Formula  Symmetry  Case  Theory  Result  expt.
LiTbO2  Pnma, No. 62  -  HSE06  theoretical density 6.54 g cm⁻³; energy relative to competing phases -3 meV atom⁻¹  -
K3NiSiO5  Cmc2_1, No. 36  -  r2SCAN  average volume per atom 16.7 Å³/atom  -
BiCuSCl2  Cmcm, No. 63  gap: HSE06, wavelength: 1550, thickness: 500  PBE with spin-orbit coupling, by independent particles and with the shift to HSE06's gap, at 1550 nm  refractive index n at 1550 nm with SOC (below the direct band gap) 3.07; birefringence at 1550 nm (if below the direct band gap, with SOC) 0.336  -
CsMnO2  I-42d, No. 122  transition: Curie  r2SCAN linear response  Curie-Weiss temperature from linear response 617 K; energy width of the spin-wave dispersion from a linear-response (LR) calculation 200 meV  -
SrGd2Al2O7  I4/mmm, No. 139  -  PBE  ΔEf -3.18 eV per atom  -
CsVN2  Fd-3m  -  PBE  ΔEf -0.76 eV per atom  -
Li3Sr2CaAs3  P-6m2, No. 187  -  r2SCAN  bulk elastic modulus 44 GPa  -
CsWF7  R3, No. 146  -  r2SCAN  theoretical density 4.95 g cm⁻³; crystal binding energy relative to isolated atoms 4.67 eV per atom  -
K2NiCl6  Fm-3m, No. 225  -  r2SCAN+rVV10  average volume per atom 23.5 Å³/atom  -
Rb2AuSb  Cmcm, No. 63  -  HSEsol  ΔEf -0.52 eV per atom  -
Bi2WO6  Aea2, No. 41  -  r2SCAN+rVV10  ΔEf -1.90 eV per atom  Bi2WO6 (Pca21): formation enthalpy -1441 kJ/mol, or -1.659 eV/atom (oxide-melt solution calorimetry)
V3Ni5Pt4  I4/mmm  -  r2SCAN  maximum local moment m_max 1.19 μB; saturation magnetisation μ_0M_s 0.00 T; abs(P(EF)) 0.0 %; ferromagnetic stabilization energy relative to the lowest competing magnetic order -37 meV per magnetic atom  -
MnCo2Ga2  P-3m1, No. 164  -  r2SCAN  maximum local moment m_max 3.45 μB; saturation magnetisation μ_0M_s 0.00 T; abs(P(EF)) 0.0 %; ferromagnetic stabilization energy relative to the lowest competing magnetic order -35.5 meV per magnetic atom  -
La2Te2S  Ibam, No. 72  -  PBE  total magnetic moment per atom 0.00 μB/atom  -
Nb3Mo3Ir2  R32  -  r2SCAN  theoretical density 12.21 g cm⁻³; energy relative to competing phases 32 meV atom⁻¹; crystal binding energy relative to isolated atoms 6.62 eV per atom; DOS at EF 1.06 per eV per atom  -
CsOCN  Ima2  -  HSE06  calculated minimum direct band gap 5.99 eV  -
KAl(CO3)(OH)2  Cmcm, No. 63  -  r2SCAN+rVV10  ΔEf -2.03 eV per atom  -
Hg3MnS2F6  P-3m1, No. 164  -  r2SCAN+rVV10 fit to orders, Monte Carlo  T_N from exchange constants fitted to spin-configuration energies 2 K  -
Rh5Be4Ge  R-3m  -  r2SCAN  theoretical density 9.20 g cm⁻³; energy relative to competing phases 8 meV atom⁻¹; crystal binding energy relative to isolated atoms 5.29 eV per atom; DOS at EF 0.24 per eV per atom  -
BaMnSnP2  Cmcm, No. 63  -  r2SCAN  maximum local moment m_max 3.74 μB; saturation magnetisation μ_0M_s 0.00 T; abs(P(EF)) 0.0 %; ferromagnetic stabilization energy relative to the lowest competing magnetic order -480 meV per magnetic atom  -
KPtCrF6  F-43m, No. 216  -  r2SCAN+U  theoretical density 4.80 g cm⁻³; energy relative to competing phases 223 meV atom⁻¹  -
Sc2Pt2SnTe  I-42d  -  PBE  theoretical density 9.11 g cm⁻³; energy relative to competing phases -25 meV atom⁻¹; crystal binding energy relative to isolated atoms 5.25 eV per atom  -
Na2SrCu2As2  P6_3/mmc, No. 194  -  r2SCAN  theoretical density 4.68 g cm⁻³; energy relative to competing phases 69 meV atom⁻¹; crystal binding energy relative to isolated atoms 3.10 eV per atom; DOS at EF 0.09 per eV per atom  -
FeVOF6  P21  -  r2SCAN+rVV10  maximum local moment m_max 3.98 μB; saturation magnetisation μ_0M_s 0.00 T; ferromagnetic stabilization energy relative to the lowest competing magnetic order -150 meV per magnetic atom  -
Ba3SiO2  Pm, No. 6  -  r2SCAN  calculated minimum direct band gap 0.72 eV  -
BF3  P3_121, No. 152  -  r2SCAN+D4  average volume per atom 12.8 Å³/atom  BF3 (P-1): volume 14.54 Å³/atom (diffraction)
La4Fe3RuO12  P-1, No. 2  -  r2SCAN+U  total magnetic moment per atom 0.20 μB/atom  -
RbFeZnP2  I-4m2  -  r2SCAN linear response, mean field  mean-field Néel temperature T_N from linear-response theory 1432 K  -
CuIn3Sb2Se2  P-4m2, No. 115  -  r2SCAN+rVV10  average volume per atom 29.2 Å³/atom  -
BaCaCo2O5  P4mm, No. 99  -  r2SCAN+U  maximum local moment m_max 2.75 μB; saturation magnetisation μ_0M_s 0.12 T; abs(P(EF)) 63 %; ferromagnetic stabilization energy relative to the lowest competing magnetic order -59 meV per magnetic atom  -
KHgP  P-6m2, No. 187  -  HSEsol  total magnetic moment per atom 0.00 μB/atom  -
Al5C3N  P6_3mc, No. 186  compare: mixture  LDA against the same mixture  ΔE_LDA vs. competing-phase mixture 52 meV atom⁻¹  -